First-principles data

compound; symmetry; system; theory; energy of formation [eV per atom]; experimental value
WTc₂Ru₅; Amm2; -; DFT (r2SCAN); -0.05; -
VMn₂B₄; Immm; -; DFT (r2SCAN); -0.63; -
η-Ta₂N₃; -; -; DFT-PBEsol; -1.22; -
CuGeSiP₃; Cm; -; DFT (LDA); -0.18; -
MgVO₃; Cmcm; -; DFT (r2SCAN); -2.81; -
Zr₄Sn₂CN; Pmma; -; DFT (r2SCAN); -1.06; -
ScGa₈V₇O₂₄; P3̄m1; -; r²SCAN+U; -2.39; -
LiNi₂Cu₃; P4mm; -; r²SCAN+rVV10; 0.03; -
Sm₃Fe₂Ge₇; Cmmm; -; DFT (r2SCAN); -0.51; -
Cu3TaTe2S2; Cmm2; -; HSE06+D3; -0.46; -
CsAg₃Ta₁₂O₃₂; P222; -; hybrid DFT (HSE06); -2.61; -
orthorhombic InS; Pnnm; -; HSEsol; -0.64; formation enthalpy = -33 kcal/mol (298 K)
potassium tetraperoxotantalate; I4̄2m; -; DFT (r2SCAN); -1.57; -
VMoB₂; Amm2; -; DFT (r2SCAN); -0.74; -
V₅Se₈; C2/m; -; r²SCAN+rVV10; -0.99; -
LaHfPt; I4/mmm; -; DFT (r2SCAN); -0.82; -
Sr2HfS4; Pbca; -; DFT (r2SCAN); -2.15; -
La₄Ag₃Ga; Amm2; -; DFT (r2SCAN); -0.34; -
Y3Pd4; R-3; -; DFT (r2SCAN); -0.93; formation enthalpy = -650 kJ/mol (give or take 0.038, by direct-synthesis calorimetry)
Ta₈N₁₃; Pmm2; no spin; DFT (r2SCAN); -1.24; -
AlSiTe3; P-31m; -; r²SCAN+rVV10; -0.33; -
U₃Sb₄; I4̄3d; -; r²SCAN+rVV10; -0.59; formation enthalpy = -450 kJ/mol, or -0.67 eV/atom (298.15 K, direct reaction calorimetry)
Ti5GaSb2; I4/mcm; -; DFT (r2SCAN); -0.62; -
TbTaO4; P2/c; no spin; r²SCAN+rVV10; -3.63; -